At the r²SCAN level, a dilute Cu impurity in trigonal Ta6CN2 (P-31m) shows a ΔH_sol(Cu) of 2.58 eV, a solution enthalpy ΔH_sol of Cu at the solid solubility limit of 2.58 eV, a change in supercell volume due to one Cu atom of -1.7 Å³ and an enthalpy of solution at saturation relative to that from the pure element of 0.00 eV. At the r²SCAN level, monoclinic Ta3GeSi5 (C2) shows an atomic volume of 14.7 Å³/atom. At the r²SCAN level, the (10-1) monoclinic Zr5MoN6 surface (C2/m) (remark: on (10−1), with the saddle 0.71 eV below the gas) shows a ΔE‡_diss from H2O(g) (r²SCAN) of 0.00 eV. At the r²SCAN level, tetragonal Mn3TiN4 (P4/mmm) (remark: the magnetic order is undecided) shows a max. atomic moment of 3.40 μB, a Js of 0.00 T, an abs(P(EF)) of 0.00 % and an energy of the lowest non-ferromagnetic order relative to the ferromagnetic state of -69 meV per magnetic atom. When AgBiS2 (P-3m1) is measured, the volume is 22.79 Å³/atom (diffraction). According to r²SCAN, AgBiS2 (P63mc) has an atomic volume of 24.6 Å³/atom. At the HSE level, orthorhombic Tl3VO4 (Imm2) shows a computed minimum direct band gap of 3.43 eV and a computed band-gap energy (incl. SOC) of 3.01 eV. According to r²SCAN, CsCl-type LiPd has an energy above the convex hull of competing phases of 23 meV atom⁻¹ and an electronic DOS g(EF) of 0.28 per eV per atom. At the HSE level, orthorhombic AgCu2AsS4 (Pmn2_1) shows an atomic volume of 19.8 Å³/atom.